Calculated properties

rhombohedral HgSbO2 in R-3m was studied in DFT (PBEsol) (remark: doubtful: it relaxed to a cell whose proportions differ from the given one's by over 8%; without LO-TO splitting), where its maximum zone-center phonon frequency (no LO-TO splitting) equals 367 1/cm. zinc-blende indium monophosphide in F-43m (-2% [111] uniaxial strain) was studied in GFN1-xTB (tight binding) (remark: without LO-TO splitting), where its maximum zone-center phonon frequency (no LO-TO splitting) equals 341 1/cm. When unstrained InP (zinc blende, F-43m) is measured, the highest zone-centre phonon is 305 cm⁻¹ (single crystal, 300 K, Raman scattering).